Q: What does TM give for Au5Cu intermetallic (space group No. 123)?
A: The volume per atom is 16.1 Å³/atom.

Task: estimate the PBEsol result for Hf4Au4InGa3 intermetallic (space group No. 215) (at 3 GPa).
Answer: volume per atom 19.9 Å³/atom

Q: What does HSE06 give for Ge1 N2 Na2 (space group No. 139)?
A: The volume per atom is 16.5 Å³/atom.

Task: estimate the PET-OMat-S+D3(BJ) (machine-learned potential) result for cesium rubidium indium iodide (Cs2RbInI4) (space group No. 10).
Answer: volume per atom 50.7 Å³/atom

Task: estimate the PBEsol result for MnRuNiAl (space group F-43m) (+0.75% uniaxial strain along [001]).
Answer: volume per atom 12.4 Å³/atom

Task: estimate the optB88-vdW result for Cs2 S2 Se2 Sn2 Sr1 (space group No. 12).
Answer: volume per atom 34.7 Å³/atom

Task: estimate the PBEsol result for B1 Li1 S2 (space group No. 122).
Answer: volume per atom 14.5 Å³/atom

Task: estimate the r2SCAN result for BaB2HfO6 (space group R-3).
Answer: volume per atom 13.0 Å³/atom
Experiment gives BaB2HfO6 (R3c) a volume of 13.00 Å³/atom (295 K, diffraction).

Task: estimate the MACE-MPA-0 (machine-learned potential) result for tungsten vanadium nitride (WV5N3) (space group No. 156).
Answer: volume per atom 10.7 Å³/atom

Task: estimate the r2SCAN result for Hg3 S1 Se2 Te1 Zn1 (space group No. 25).
Answer: volume per atom 28.0 Å³/atom

Q: What does r2SCAN give for potassium sodium selenide (KNa3Se2) (space group No. 115)?
A: The volume per atom is 29.0 Å³/atom.

Task: estimate the PET-OMat-S (machine-learned potential) result for D022 NbNi3 (uniaxial strain ∥ [001]: +2%).
Answer: volume per atom 12.5 Å³/atom
Measurements on unstrained NbNi3 (I4/mmm) find a volume of 12.14 Å³/atom (diffraction).

Task: estimate the PBEsol+U result for Ag1 O4 P1 Zn1 (space group No. 82) (biaxial ε∥ = +1.6%, (001) plane).
Answer: volume per atom 14.1 Å³/atom
In the lab, unstrained Ag1 O4 P1 Zn1 (P21/c) shows a volume of 14.08 Å³/atom (296 K, diffraction).

Q: What does HSE06 give for EuC2 (space group I4/mmm)?
A: The volume per atom is 18.3 Å³/atom.
In experiments on EuC2 (C2/c), the volume is 18.70 Å³/atom (298 K, diffraction).

Q: What does PBEsol give for ScAl2CNO (space group R-3m) (-1.5% uniaxial strain along [11-20])?
A: The volume per atom is 11.0 Å³/atom.

Task: estimate the PBEsol result for TiNiCuIn intermetallic (space group No. 216).
Answer: volume per atom 14.1 Å³/atom

Task: estimate the SevenNet-l3i5+D3(BJ) (machine-learned potential) result for silver tantalum oxide (AgTaO3) (space group No. 167).
Answer: volume per atom 12.3 Å³/atom
In the lab, AgTaO3 (R3c) shows a volume of 12.10 Å³/atom (diffraction).

Q: What does LDA give for CaIn3 intermetallic (space group No. 225)?
A: The volume per atom is 24.6 Å³/atom.

Task: estimate the r2SCAN+rVV10 result for LiInGe2O6 (space group R3).
Answer: volume per atom 9.7 Å³/atom

Q: What does HSE06+D3 give for Ga3 In1 S1 Te3 (space group No. 156) (at 0.5 GPa)?
A: The volume per atom is 29.2 Å³/atom.

Q: What does LAK give for B2 Ga1 P3 (space group No. 156) (at 8 GPa)?
A: The volume per atom is 13.8 Å³/atom.

Q: What does HSE06 give for Ir3Ru intermetallic (space group No. 123)?
A: The volume per atom is 13.8 Å³/atom.

Q: What does PET-MAD-S 1.6 (machine-learned potential) give for HfSn3S8 (space group R-3m)?
A: The volume per atom is 23.6 Å³/atom.

Q: What does LDA give for zinc-blende AlN?
A: The volume per atom is 10.2 Å³/atom.
Measurements on AlN (P63mc) find a volume of 10.43 Å³/atom (diffraction).